First-principles data

PaUAs4 in P21/m | r²SCAN (remark: the magnetic order is undecided) | maximum magnetic moment on an individual atom 2.33 μB | saturation magnetisation μ_0M_s 0.00 T | magnitude of the spin polarization at the Fermi level 0.0 % | magnetic energy difference ΔE = E_other − E_FM (lowest-energy other order) -3 meV per magnetic atom
manganese dibromide in No. 164 | r2SCAN+rVV10 | maximum magnetic moment on an individual atom 4.49 μB | saturation magnetisation μ_0M_s 0.00 T | magnetic energy difference ΔE = E_other − E_FM (lowest-energy other order) -4 meV per magnetic atom; vs expt.: ordered moment 5 μB (CdI2 type, for Mn)
PrFe₂Si₂ in No. 139 | r²SCAN (remark: 4f moments left out) | maximum magnetic moment on an individual atom 2.68 μB | saturation magnetisation μ_0M_s 0.71 T | magnitude of the spin polarization at the Fermi level 6 % | magnetic energy difference ΔE = E_other − E_FM (lowest-energy other order) 18 meV per magnetic atom
AgCuO₂ in No. 194 | r²SCAN | maximum magnetic moment on an individual atom 0.98 μB | saturation magnetisation μ_0M_s 0.00 T | magnetic energy difference ΔE = E_other − E_FM (lowest-energy other order) -9 meV per magnetic atom
CoPt₃ in No. 221 | r²SCAN | maximum magnetic moment on an individual atom 2.30 μB | saturation magnetisation μ_0M_s 0.62 T | magnitude of the spin polarization at the Fermi level 8 % | magnetic energy difference ΔE = E_other − E_FM (lowest-energy other order) 50 meV per magnetic atom; vs expt.: ordered moment 1.64 μB (L1_2 ordered, for Co, bulk, chemically ordered, polarized neutron scattering), saturation magnetisation 0.377 T
Ca₂₆AuS₂₇ in No. 139 | r²SCAN (remark: the magnetic order is undecided) | maximum magnetic moment on an individual atom 0.34 μB | saturation magnetisation μ_0M_s 0.01 T
Li₂Ni₂O₃ in No. 166 | r²SCAN | maximum magnetic moment on an individual atom 1.63 μB | saturation magnetisation μ_0M_s 0.00 T | magnetic energy difference ΔE = E_other − E_FM (lowest-energy other order) -79 meV per magnetic atom
BaLaAu in P63mc | r2SCAN+rVV10 | maximum magnetic moment on an individual atom 0.05 μB | saturation magnetisation μ_0M_s 0.02 T | magnitude of the spin polarization at the Fermi level 27 %
Li₂Ac₃Rh₇ in No. 8 | r²SCAN (remark: the magnetic order is undecided) | maximum magnetic moment on an individual atom 0.31 μB | saturation magnetisation μ_0M_s 0.06 T | magnitude of the spin polarization at the Fermi level 18 % | magnetic energy difference ΔE = E_other − E_FM (lowest-energy other order) 1 meV per magnetic atom
Ni2FeSe4 in C2/m | r²SCAN | maximum magnetic moment on an individual atom 3.31 μB | saturation magnetisation μ_0M_s 0.16 T | magnitude of the spin polarization at the Fermi level 62 % | magnetic energy difference ΔE = E_other − E_FM (lowest-energy other order) 25 meV per magnetic atom
Ba₅Bi₃ in No. 193 | PBE | maximum magnetic moment on an individual atom 0.06 μB | saturation magnetisation μ_0M_s 0.03 T | magnitude of the spin polarization at the Fermi level 42 % | magnetic energy difference ΔE = E_other − E_FM (lowest-energy other order) 28 meV per magnetic atom
ScVGe in No. 139 | r²SCAN | maximum magnetic moment on an individual atom 0.19 μB | saturation magnetisation μ_0M_s 0.00 T | magnitude of the spin polarization at the Fermi level 0.0 % | magnetic energy difference ΔE = E_other − E_FM (lowest-energy other order) -6.7 meV per magnetic atom
UCu₂Sn₂ in No. 129 | r²SCAN | maximum magnetic moment on an individual atom 2.74 μB | saturation magnetisation μ_0M_s 0.00 T | magnitude of the spin polarization at the Fermi level 0.0 % | magnetic energy difference ΔE = E_other − E_FM (lowest-energy other order) -5 meV per magnetic atom
rocksalt europium(II) oxide | r²SCAN | maximum magnetic moment on an individual atom 6.65 μB | saturation magnetisation μ_0M_s 2.53 T | magnitude of the spin polarization at the Fermi level 84 % | magnetic energy difference ΔE = E_other − E_FM (lowest-energy other order) 43 meV per magnetic atom; vs expt.: ordered moment 6.9 μB (rock salt, for Eu), saturation magnetisation 2.37 T
FeNiAl₂ in No. 225 | r²SCAN | maximum magnetic moment on an individual atom 1.50 μB | saturation magnetisation μ_0M_s 0.00 T | magnitude of the spin polarization at the Fermi level 0.0 % | magnetic energy difference ΔE = E_other − E_FM (lowest-energy other order) -107 meV per magnetic atom
GdCoIn₅ in No. 123 | r²SCAN | maximum magnetic moment on an individual atom 7.18 μB | saturation magnetisation μ_0M_s 0.00 T | magnitude of the spin polarization at the Fermi level 0.0 % | magnetic energy difference ΔE = E_other − E_FM (lowest-energy other order) -23 meV per magnetic atom
Th₃Al₄ in No. 71 | r²SCAN | maximum magnetic moment on an individual atom 0.18 μB | saturation magnetisation μ_0M_s 0.07 T | magnitude of the spin polarization at the Fermi level 9 % | magnetic energy difference ΔE = E_other − E_FM (lowest-energy other order) 18.4 meV per magnetic atom
EuAl₂Ge₂ in No. 164 | r²SCAN (remark: the magnetic order is undecided) | maximum magnetic moment on an individual atom 6.79 μB | saturation magnetisation μ_0M_s 0.73 T | magnitude of the spin polarization at the Fermi level 72 % | magnetic energy difference ΔE = E_other − E_FM (lowest-energy other order) 0.0 meV per magnetic atom; vs expt.: saturation moment per atom 1.4 μB (trigonal CaAl2Si2-type, single crystal, 2 K, isothermal magnetization)
Gd₃Sc₃Pd₂Ag in No. 189 | PBE | maximum magnetic moment on an individual atom 7.04 μB | saturation magnetisation μ_0M_s 1.22 T | magnitude of the spin polarization at the Fermi level 27 % | magnetic energy difference ΔE = E_other − E_FM (lowest-energy other order) 2 meV per magnetic atom
Eu2NH2 in P-3m1 | r²SCAN (remark: the magnetic order is undecided) | maximum magnetic moment on an individual atom 6.34 μB | saturation magnetisation μ_0M_s 0.00 T | magnitude of the spin polarization at the Fermi level 0.0 % | magnetic energy difference ΔE = E_other − E_FM (lowest-energy other order) -1 meV per magnetic atom
TiNbSe4 in Cm | r2SCAN+rVV10 (remark: the magnetic order is undecided) | maximum magnetic moment on an individual atom 0.42 μB | saturation magnetisation μ_0M_s 0.09 T | magnitude of the spin polarization at the Fermi level 75 % | magnetic energy difference ΔE = E_other − E_FM (lowest-energy other order) 0.0 meV per magnetic atom
Eu₂BN₂Cl in No. 166 | r²SCAN (remark: the magnetic order is undecided) | maximum magnetic moment on an individual atom 6.69 μB | saturation magnetisation μ_0M_s 1.38 T | magnitude of the spin polarization at the Fermi level 100 % | magnetic energy difference ΔE = E_other − E_FM (lowest-energy other order) 0.0 meV per magnetic atom
Li3Ba3Cu2P2 in R3m | r²SCAN | maximum magnetic moment on an individual atom 0.08 μB | saturation magnetisation μ_0M_s 0.03 T | magnitude of the spin polarization at the Fermi level 38 %
Fe₂SbTe₃ in No. 6 | r²SCAN | maximum magnetic moment on an individual atom 1.44 μB | saturation magnetisation μ_0M_s 0.00 T | magnitude of the spin polarization at the Fermi level 0.0 % | magnetic energy difference ΔE = E_other − E_FM (lowest-energy other order) -5 meV per magnetic atom
La₃Ni₄I in No. 187 | r2SCAN+rVV10 (remark: the magnetic order is undecided) | maximum magnetic moment on an individual atom 0.32 μB | saturation magnetisation μ_0M_s 0.00 T | magnitude of the spin polarization at the Fermi level 0.0 % | magnetic energy difference ΔE = E_other − E_FM (lowest-energy other order) -2 meV per magnetic atom
diyttrium carbide electride | r2SCAN+rVV10 | maximum magnetic moment on an individual atom 0.02 μB | saturation magnetisation μ_0M_s 0.05 T | magnitude of the spin polarization at the Fermi level 6 %
NbCu₂P₂ in No. 164 | r²SCAN | maximum magnetic moment on an individual atom 0.40 μB | saturation magnetisation μ_0M_s 0.00 T | magnitude of the spin polarization at the Fermi level 0.0 % | magnetic energy difference ΔE = E_other − E_FM (lowest-energy other order) -9 meV per magnetic atom
Mg₃NiPd₂ in No. 65 | r²SCAN (remark: the magnetic order is undecided) | maximum magnetic moment on an individual atom 0.33 μB | saturation magnetisation μ_0M_s 0.04 T | magnitude of the spin polarization at the Fermi level 7 % | magnetic energy difference ΔE = E_other − E_FM (lowest-energy other order) 1 meV per magnetic atom
Co2FeGe in Fm-3m | LDA | maximum magnetic moment on an individual atom 2.58 μB | saturation magnetisation μ_0M_s 1.34 T | magnitude of the spin polarization at the Fermi level 72 % | magnetic energy difference ΔE = E_other − E_FM (lowest-energy other order) 59 meV per magnetic atom; vs expt.: saturation moment per atom 1.43 μB (L2_1)
Sc₂Co₃Cu in No. 166 | r²SCAN | maximum magnetic moment on an individual atom 1.60 μB | saturation magnetisation μ_0M_s 0.47 T | magnitude of the spin polarization at the Fermi level 2 % | magnetic energy difference ΔE = E_other − E_FM (lowest-energy other order) 12 meV per magnetic atom
Heusler Ni₂MnIn | r²SCAN | maximum magnetic moment on an individual atom 3.85 μB | saturation magnetisation μ_0M_s 1.03 T | magnitude of the spin polarization at the Fermi level 58 % | magnetic energy difference ΔE = E_other − E_FM (lowest-energy other order) 31 meV per magnetic atom; vs expt.: ordered moment 3.7 μB (for Mn, 15 K, XMCD), saturation moment per atom 1.1 μB
RbNi₂Se₂ in No. 139 | PBE | maximum magnetic moment on an individual atom 0.55 μB | saturation magnetisation μ_0M_s 0.00 T | magnitude of the spin polarization at the Fermi level 0.0 % | magnetic energy difference ΔE = E_other − E_FM (lowest-energy other order) -10 meV per magnetic atom